DFT results

Compound; Space group; System; Theory; Remark; Result; expt.
WSSe; P-3m1; As substituting for Se, 1 in 8; GFN1-xTB (tight binding); -; "calculated largest spacing between adjacent energy levels near the Fermi level 0.853 eV; calculated HOMO-LUMO gap 0.000 eV"; WSSe (P3m1): optical gap = 1.9 eV (film, 1 layer, 0 K, photoluminescence)
MnMoN2; P6_3/mmc; (11-20) surface plane, 4.2 Å film; r²SCAN; -; "DOS near EF (about ±0.2 eV) 0.611 states/eV per atom; spin polarisation of the electronic states near the Fermi level -21.28 %; maximum site-projected spin moment 2.393 μ_B"; -
TiCoSi; Pnma; (100) surface plane, 9.1 Å film; r²SCAN; doubtful: it includes the strain energy of another functional's geometry; surface energy 2.83 J/m²; -
InAlO3; R3c; -; MACE-MPA-0 (machine-learned potential); -; "elastic stiffness constant C44 84.39 GPa; highest Γ-point phonon frequency of the simulation cell 649.8 cm^-1; Poisson's ratio (Hill) 0.269; polycrystalline longitudinal sound velocity 6.954 km s⁻¹; polycrystalline shear wave velocity 3.909 km s⁻¹; θD^el 590.3 K"; -
Mg2AsI; R3m; (11-20) surface plane, 6.6 Å film; PBEsol; -; "nearest-neighbor distance averaged over all atoms 2.581 Å; distance between the top and bottom atomic planes of the slab 4.918 Å; shortest interatomic contact 2.457 Å"; -
ordered Sn0.625Si0.375; P-43m; -; PBE; -; enthalpy of formation 0.14 eV atom⁻¹; -
ordered HgS0.6Te0.4; R3m; -; PBE; -; atomic volume 30.7 Å^3/atom; -
TiMoS2Se2; P-6m2; Br incorporated on the S sublattice (Br_{S}), 1 in 8; MACE-MPA-0 (machine-learned potential); doubtful: it includes the strain energy of another functional's geometry; substitutional energy -0.72 eV; -
Bi4Sb2Te9; -; freestanding sheet; PBEsol; -; "lattice constant a 4.304 Å; unit-cell edge length b 22.44 Å; nearest-neighbor distance averaged over all atoms 3.036 Å; thickness between the outermost atoms 7.550 Å; avg. distance from Te to its 3 NNs 3.077 Å"; -
ScPdZnAl; F-43m; -; PBE; -; "lattice constant a 6.392 Å; crystallographic density Dx 6.199 g cm⁻³; nearest-neighbor distance averaged over all atoms 2.768 Å; shortest interatomic contact 2.768 Å"; -
zinc-blende AlP; F-43m; (110) surface plane, 3.9 Å film; PBE; -; ionization energy 6.06 eV; -
GePbSi2C3Sn; Pm; -; r²SCAN; -; "avg. distance from Si to its 2 NNs 1.946 Å; avg. distance from Pb to its 2 NNs 2.274 Å"; -